Computed values

[CAM-B3LYP] cubic BAs: calculated widest DOS gap near the Fermi level EF = 4.622 eV, calculated energy separation between the highest filled and lowest empty states = 4.622 eV [experimental value: band gap 1.82 eV (cubic (zinc blende), single crystal, 300 K, UV-visible absorption)]
[HISS] kesterite-type Cu2ZnGeTe4, Fe atom occupying a Ge lattice site, 1 of 4 replaced: calculated widest DOS gap near the Fermi level EF = 0.501 eV, net spin magnetisation per cell = 4 μ_B, largest atomic spin magnetic moment = 3.834 μ_B
[PBEsol] SnZnTe2, neutral Sn vacancy in a sheet, 36-atom cell: calculated widest DOS gap near the Fermi level EF = 1.145 eV, calculated energy separation between the highest filled and lowest empty states = 0.000 eV
[DD-RSH-CAM+SOC] orthorhombic Ba5In4S7Te4 (Imm2): calculated widest DOS gap near the Fermi level EF = 2.296 eV, calculated energy separation between the highest filled and lowest empty states = 2.296 eV [experimental value: band gap 2.13 eV (optical absorption edge)]
[DD-RSH-CAM] rhombohedral ZrTiPt2Si2 (R3m), neutral vacant Pt site (next to 4 Si, 3 Ti and 1 Zr), 24-atom simulation cell: calculated widest DOS gap near the Fermi level EF = 0.910 eV, calculated energy separation between the highest filled and lowest empty states = 0.910 eV
[r2SCAN] monoclinic Be2La2O5 (C2/c), neutral vacant O site (site 3 of 4), 36-atom simulation cell: calculated widest DOS gap near the Fermi level EF = 2.483 eV, calculated energy separation between the highest filled and lowest empty states = 1.813 eV
[HSE06+D3(BJ)] In5Ga3Se5S3 (P3m1), Sb substituting for S (site 1 of 3), 1 in 9: calculated widest DOS gap near the Fermi level EF = 0.538 eV, calculated energy separation between the highest filled and lowest empty states = 0.351 eV, net spin magnetisation per cell = 1 μ_B, largest atomic spin magnetic moment = 0.256 μ_B
[optB88-vdW] wolframite-type MgWO4 (P2/c): calculated widest DOS gap near the Fermi level EF = 3.376 eV, calculated energy separation between the highest filled and lowest empty states = 3.376 eV [experimental value: optical gap 4.17 eV (at an unstated temperature, by ultraviolet–visible spectroscopy, on a sample made by solid-state reaction)]
[HSE06+D3(BJ)] monoclinic SnPt3S3Se5 (Pm): calculated widest DOS gap near the Fermi level EF = 0.817 eV, calculated energy separation between the highest filled and lowest empty states = 0.817 eV
[PBEsol] Sc2Bi2Sb2Te9, neutral Sb-on-Te antisite defect (site 8 of 9) in a sheet, 30-atom simulation cell: calculated widest DOS gap near the Fermi level EF = 0.723 eV, calculated energy separation between the highest filled and lowest empty states = 0.000 eV
[r²SCAN+D3(BJ)] monoclinic Ga4Se3S (C2/m), Bi atom occupying a S lattice site, 1 of 4 replaced (remark: doubtful): calculated widest DOS gap near the Fermi level EF = 0.895 eV
[HSE06] high-pressure UO3: calculated widest DOS gap near the Fermi level EF = 3.703 eV, calculated energy separation between the highest filled and lowest empty states = 3.703 eV [experimental value: UO3 (Pm-3m): band gap 2.17 eV (experimental value quoted from Idriss)]
[HISS] triclinic Ga2Al9InP6Sb6 (P1), dopants close together: calculated widest DOS gap near the Fermi level EF = 1.240 eV, calculated energy separation between the highest filled and lowest empty states = 1.240 eV
[DSH] orthorhombic Al3P2Sb (Imm2): calculated widest DOS gap near the Fermi level EF = 1.486 eV, calculated energy separation between the highest filled and lowest empty states = 1.486 eV
[HSE06+SOC] GdTl9Te6 (I4/m) (remark: doubtful): calculated widest DOS gap near the Fermi level EF = 0.518 eV, calculated energy separation between the highest filled and lowest empty states = 0.518 eV
[CAM-B3LYP] trigonal TiSnSSe3 (P3m1), neutral vacant Sn site (next to 3 S and 3 Se), 36-atom simulation cell: calculated widest DOS gap near the Fermi level EF = 3.551 eV, calculated energy separation between the highest filled and lowest empty states = 3.551 eV
[PBEsol] orthorhombic InGa2AlP4 (Amm2): calculated widest DOS gap near the Fermi level EF = 1.266 eV, calculated energy separation between the highest filled and lowest empty states = 1.266 eV
[HSE06] Pb8S5Se3 (Cm): calculated widest DOS gap near the Fermi level EF = 0.825 eV, calculated energy separation between the highest filled and lowest empty states = 0.825 eV
[HISS] PbHfO3 (P21/m): calculated widest DOS gap near the Fermi level EF = 3.725 eV, calculated energy separation between the highest filled and lowest empty states = 3.725 eV [experimental value: PbHfO3 (perovskite, Pbam): band gap 3.4 eV (optical measurement)]
[r2SCAN] orthorhombic Sc7AlN8 (Pmmm), neutral vacant Sc site (site 4 of 4), 32-atom simulation cell: calculated widest DOS gap near the Fermi level EF = 0.895 eV, calculated energy separation between the highest filled and lowest empty states = 0.000 eV
[HSE06] Hf2Pt3S7Se3, neutral Pt-on-Hf antisite defect (next to 1 S and 5 Se) in a sheet, 30-atom simulation cell: calculated widest DOS gap near the Fermi level EF = 1.677 eV, calculated energy separation between the highest filled and lowest empty states = 1.677 eV
[M11] PtS (P42/m), Sn substituting for S, 1 in 16: calculated widest DOS gap near the Fermi level EF = 5.333 eV, calculated energy separation between the highest filled and lowest empty states = 5.333 eV [experimental value: PtS (tetragonal, B17, P42/mmc): band gap 0.64 eV (polycrystal, thermal gap, p-type)]
[DD-PBE0] hexagonal perovskite Ba5Ta4O15: calculated widest DOS gap near the Fermi level EF = 5.132 eV, calculated energy separation between the highest filled and lowest empty states = 5.132 eV [experimental value: optical gap 3.97 eV (hexagonal layered perovskite, powder, 298 K, UV-vis diffuse reflectance)]
[r²SCANh] monoclinic HfGe2Si3N8 (C2/m): calculated widest DOS gap near the Fermi level EF = 2.477 eV, calculated energy separation between the highest filled and lowest empty states = 2.477 eV